Calculated properties

With rVV10, we obtain for karrooite (MgTi2O5) (space group Cmcm, orthorhombic) an incompressibility of 162 GPa. Experimentally, MgTi2O5 (Cmcm) has a bulk modulus of 158 GPa (karrooite (pseudobrookite type), disordered cations, K' fixed at 4, high-pressure X-ray diffraction). Calculations on CsCl-type CsBr with r²SCAN+rVV10 yield an incompressibility of 18 GPa. As measured, it has a bulk modulus of 15.9 GPa (CsCl structure, 298 K, adiabatic). Calculations on α-Co (space group P6_3/mmc, hexagonal) with OFR2 yield an incompressibility of 245 GPa. Experimentally, it has a bulk modulus of 191 GPa. Calculations on Li2GeO3 (space group Cmc2_1, orthorhombic) with PBE0 yield an incompressibility of 73 GPa.